Formula & Space group & Case & Theory & Remark & Result & experiment \\
\hline
Ti2PtS4Se2 & C2/m & - & rVV10 & without LO-TO splitting & maximum zone-center phonon frequency (no LO-TO splitting) 343 cm⁻¹ & - \\
rock-salt hafnium carbide & - & - & PET-OMat-S (machine-learned potential) & without LO-TO splitting & maximum zone-center phonon frequency (no LO-TO splitting) 363 cm⁻¹ & - \\
SrRuTeO6 & P312 & under an applied pressure of 10 GPa & vdW-DF2 & - & maximum local spin moment 1.461 μ_B & - \\
PtPd6Cu & Fm-3m & - & SevenNet-l3i5 (machine-learned potential) & - & volume 15.1 A^3/atom & - \\
TbAgTe2 & P-421m & under an applied pressure of 1.5 GPa & HSE06 hybrid DFT & - & maximum local spin moment 6.027 μ_B & - \\
ScZr4Ga & Cmmm & - & DFT (PBEsol) & - & density of states within about 0.2 eV of the Fermi energy 1.085 states/eV per atom; G_H 20.34 GPa; E_VRH 56.76 GPa; Poisson's ratio (Voigt–Reuss–Hill average) 0.396; longitudinal wave speed c_L in a polycrystal 4.295 km s⁻¹; S-wave velocity of the polycrystalline material 1.786 km s⁻¹ & - \\
Hf2TiTe6 & P-3m1 & - & r2SCAN+D3(BJ) & - & min. optical phonon freq. at Γ (imag. as negative) 18.39 cm⁻¹ & - \\
anatase titanium dioxide & I41/amd & - & Buckingham (force field) & - & min. optical phonon freq. at Γ (imag. as negative) 225.7 cm⁻¹ & - \\
La2Ru2GeSi & P4mm & - & DFT-LDA & - & formation energy per atom -0.74 eV atom⁻¹ & - \\
15R-zinc sulfide & - & +3.6% axial strain in the [11-20] direction & r2SCAN meta-GGA & - & theoretical E_gap 2.62 eV & ZnS (phase not stated): band gap = 3.8 eV (n-type) \\
ZnAt2 & P-3m1 & - & HSE06+D3 & - & theoretical E_gap 2.18 eV & - \\
D022 tantalum trialuminide & - & (001) in-plane biaxial strain of +1% & BEEF-vdW & - & volume 16.2 A^3/atom & unstrained TaAl3 (I4/mmm): volume = 15.75 Å³/atom (293 K, diffraction) \\